DFT results

- Sc2O2Se (P-3m1): DFT-PBEsol calculated energy gap 0.98 eV
- rock salt calcium telluride, +4.5% biaxial strain in (110), no Poisson relaxation: PBE0 calculated energy gap 3.13 eV; vs experiment: unstrained CaTe (Fm-3m): optical gap = 4.1 eV
- SbInF6 (R-3), lattice parameters set to SbRhF6 values: evGW0@PBEsol calculated energy gap 5.57 eV
- La2Cu2I (P-6m2), lattice parameters set to La2Ni2I values: DFT-HSE06 calculated energy gap 0.00 eV
- Na6OPo2 (P-3m1): MS-B86bl calculated energy gap 0.97 eV
- Ca4AsBiO (I4mm): vdW-DF calculated energy gap 1.25 eV
- CuHg2AlS4 (I-42m): HISS calculated energy gap 2.05 eV
- Cd2MnI6 (P-31m): r2SCAN+rVV10 calculated energy gap 2.17 eV
- YScNb2Ge2 (P4mm): PBEsol+DMFT calculated energy gap 0.00 eV
- Au3O (P-31m): r2SCAN+SOC calculated energy gap 0.00 eV
- magnesium germanium nitride (I-42d): DFT-HSE06 calculated energy gap 3.98 eV; vs experiment: MgGeN2 (Pna21): band gap = 4.28 eV (film, optical transmittance)
- ordered Hf0.5Zr0.5Rh3 (P4/mmm), lattice parameters set to HfNbRh6 values: BEEF-vdW calculated energy gap 0.00 eV
- Ba3SnTe4 (Pm-3m): DFT-HSE06 calculated energy gap 1.32 eV
- Pb2SSe (C2/m), -3% biaxial strain in the (001) plane, other dimensions held: HSE12s calculated energy gap 0.26 eV; vs experiment: unstrained PbS0.5Se0.5 (alloy, Fm-3m): band gap = 0.33 eV (300 K)
- BeZnCd4Se6 (Cm): DFT-PBEsol calculated energy gap 1.01 eV
- hexagonal cadmium sulfide, ε = +2% along [11-20], all other strain components zero: DFT-HSE06 calculated energy gap 1.92 eV; vs experiment: unstrained CdS (P63mc): band gap = 2.5 eV
- ordered In0.5Al0.5P (P-4m2): DFT (LDA) calculated energy gap 1.45 eV; vs experiment: In0.5Al0.5P (alloy, F-43m): smallest direct gap = 2.69 eV (film, 5 K)
- Sr2HfS4 (Pbam), uniaxially strained by +0.5% along [010]: GW (G₀W₀@HSE06) calculated energy gap 2.96 eV
- zinc titanium nitride (I-42d): DD-r2SCANH calculated energy gap 2.88 eV
- MgZrN2 (R-3m), at p = 15 GPa: TASK calculated energy gap 1.65 eV
- Li3InMn4Sn4 (I4mm): DFT-PBEsol calculated energy gap 0.00 eV
- Sr2PI (P-3m1), lattice parameters set to Ba2PI values: HSE03 calculated energy gap 1.94 eV
- In3Al2P5 (I-4m2), -2% biaxial strain in the (001) plane: HISS calculated energy gap 2.32 eV; vs experiment: In3Al2P5 (alloy, P63mc): band gap = 2.23 eV (nanostructure, 300 K, photoluminescence)
- Sc3In2YN6 (Amm2): mBJ calculated energy gap 1.55 eV